| Compound | Symmetry | System | measured | Functional | Remark | Result |
|---|---|---|---|---|---|---|
| ThTe2I2 | C2/m | nanosheet, layer count 2 | - | HSE | - | electron affinity 4.07 eV |
| MgO | Fm-3m | (001) surface, 10.5 Å film | surface energy 1.15 J/m² ((001) face, extrapolated to 0 K) | vdW-DF-cx | - | surface energy per unit area 1.28 J m⁻² |
| In6As5Sb | P3m1 | Ge-for-As substitution (GeAs) (site 1 of 5), substitution level 1/15 | - | SevenNet-0+D3(BJ) (machine-learned potential) | - | substitution energy 0.59 eV |
| WMoGe2Si2 | P4mm | (110) surface, 9.3 Å film | - | DFT-LDA | doubtful: it includes the strain energy of another functional's geometry | surface energy per unit area 2.27 J m⁻² |
| moly disulfide | - | Nb-for-Mo substitution (NbMo) in a sheet, substitution level 1/12 | - | HSE | - | electron affinity 5.94 eV |
| Pt4S3Se5 | P3m1 | I-for-S substitution (IS) (site 1 of 3), substitution level 1/9 | - | DFT-LDA | - | density of electronic states g(E) within roughly 0.4 eV on either side of the Fermi level 0.285 states/eV per atom |
| Zr3CN2 | P-3m1 | neutral N monovacancy (VN), supercell size: 24 atoms, reference: pure elements | - | PET-MAD-S 1.6 (machine-learned potential) | - | E_form 3.34 eV |
| In3P2Sb | I-4m2 | neutral Sb monovacancy (VSb), periodic cell with 30 atoms | - | PBE+D3(BJ) | - | theoretical widest DOS gap near the Fermi level EF 0.201 eV; theoretical HOMO-LUMO gap 0.000 eV |
| Bi2Sb2Se2STe3 | - | sheet | - | PW91 | doubtful | ionization energy 5.49 eV |
| Rh | Fm-3m | (311) surface, 11.4 Å film | - | BLYP | - | surface energy per unit area 1.86 J m⁻² |
| (100)-oriented marcasite-type nickel diantimonide surface | - | 10.4 Å thin film | - | PET-OMat-S (machine-learned potential) | - | surface energy per unit area 0.98 J m⁻² |
| CaRbF3 | Pm-3m | - | bulk modulus 50 GPa (295 K, high-pressure neutron powder diffraction) | GGA-PBE | - | bulk modulus 47 GPa |
| InGaSSe | R3m | - | - | r2SCAN+D3(BJ) | - | formation energy -0.69 eV atom⁻¹ |
| Y2TaNbO8 | P1 | - | - | DFT-LDA | - | harmonic average of the effective mass of holes over crystal directions 1.771 m_0 |
| (110)-oriented cubic cadmium(II) telluride surface | - | 13.8 Å thin film | - | revPBE+D3 | doubtful: it includes the strain energy of another functional's geometry | surface energy per unit area 0.41 J m⁻² |
| Cu2Al3 | P-3m1 | neutral H in an interstitial position (H_i), 30-atom supercell, Al-rich conditions | - | GGA-PBE | - | E_form 0.81 eV |